First-principles data

| Compound | Space group | System | Theory | Remark | Result | observed |
|---|---|---|---|---|---|---|
| LiNbO3-type MgTiO3 | R3c | - | MACE-MPA-0+D3(BJ) (machine-learned potential) | - | bulk modulus 163 GPa | MgTiO3 (R-3): bulk modulus 161 GPa (single crystal, high-pressure single-crystal X-ray diffraction) |
| In4SbP3 | P-43m | - | WC | doubtful: it includes the strain energy of another functional's geometry | energy of mixing from InP and InSb in the F-43m structure 40.30 meV/atom | - |
| A-site-ordered perovskite YMn3Al4O12 | - | Pb on the Mn site (Pb_Mn), 1/6 substitution | GGA-PBEsol | not the ground state; doubtful | theoretical widest gap near the Fermi level 0.438 eV; theoretical gap between filled and empty levels 0.169 eV | - |
| (110)-oriented La5Ga2 surface | Ibam | film thickness 14.0 Å | r²SCAN+SOC | doubtful: it includes the strain energy of another functional's geometry | surface energy 0.81 J/m2 | - |